Calculated properties

wurtzite ZnSe [P63mc], +2.4% biaxial strain in the (10-10) plane
functional: PET-OMAD-S (machine-learned potential)
remark: without LO-TO splitting
highest-frequency Γ mode without LO–TO splitting: 202 1/cm
lab value: unstrained ZnSe (zinc blende, F-43m): highest zone-centre phonon = 205 cm⁻¹ (powder, 300 K, Raman scattering)

InBiTe [P3m1, trigonal]
functional: PET-OMAD-S (machine-learned potential)
remark: without LO-TO splitting
highest-frequency Γ mode without LO–TO splitting: 130 1/cm

Mg2PdZn [P4/mmm, tetragonal]
functional: DFT-LDA
remark: doubtful
average vF: 9.730 10⁵ m/s

InAl2AsSb2 [Cm, monoclinic]
functional: WC
mh* (harmonic average over directions): 0.121 m0

Co3Ru [P-6m2, hexagonal]
functional: GGA-PBEsol
calculated band-gap energy: 0.00 eV

TiNiSi4 [R-3m, rhombohedral], uniaxial strain ∥ [1-100]: -1.5%
functional: GGA-PBEsol
c-axis length: 22.69 Å
crystal density: 4.217 g/cm3
⟨dNN⟩: 2.350 Å
smallest first-neighbour distance of nickel: 2.287 Å
distance from nickel to the furthest atom in its first coordination sphere: 2.341 Å
average transverse strain: 0.464 %

Pb3Si3N8 [P-6, hexagonal]
functional: GGA-PBEsol
remark: doubtful: it includes the strain energy of another functional's geometry
E_f: 0.02 eV atom⁻¹

Ni2TeO [P4/mmm, tetragonal]
functional: r²SCAN
remark: not the ground state
total magnetic moment per atom: 0.38 μB per atom